DFT results

When CaAl2 (Fd-3m) is measured, the volume is 21.49 Å³/atom (diffraction). Within r2SCAN meta-GGA, CaAl2 in P6/mmm (initialized in the P-3m1 phase) is found to have a V/N of 23 Å3/atom.

Within DFT (PBEsol), NaSrHfBiO6 in F-43m is found to have a V/N of 14 Å3/atom.